Simulation summary

DFT (LDA) predicts that orthorhombic SiTe₂ (silicon ditelluride) (Ibam) has a frequency of the lowest Γ-point optical mode (negative values denote imaginary frequencies) of 47.47 cm-1. LDA+SOC predicts that Be3ZnSe4 (P-43m) (+1.5% biaxial strain in the (110) plane, other dimensions held) has a calculated band-gap energy of 2.4 eV. MS0 gives hexagonal Hf₃Si₅ (hafnium silicide) (P6̄2m) a mean atomic volume of 16 Å^3/atom. DFT-HSE06 gives tetragonal Ca-Au-Al compound Ca₂AuAl₇ (P4mm) a calculated band-gap energy of 0.0 eV. GFN1-xTB (tight binding) predicts that SC16 gallium arsenide (under biaxial strain of +2.25% in the (111) plane) (remark: without LO-TO splitting) has a maximum zone-center phonon frequency (no LO-TO splitting) of 230 cm-1. When unstrained GaAs (F-43m) is measured, the highest zone-centre phonon is 268.2 cm⁻¹ (far-infrared ellipsometry). SevenNet-0 (machine-learned potential) gives rhombohedral YCd₂AsO₆ (R3) a K_0 of 139 GPa. PET-OMAD-S (machine-learned potential) gives trigonal ordered Ga₀.₆₂₅Sc₀.₃₇₅N (P3m1) a mean atomic volume of 12 Å^3/atom. DFT-r2SCAN gives tetragonal ordered PbS₀.₅Se₀.₅ (P4̄m2) a formation energy from the elements of -0.4 eV/atom.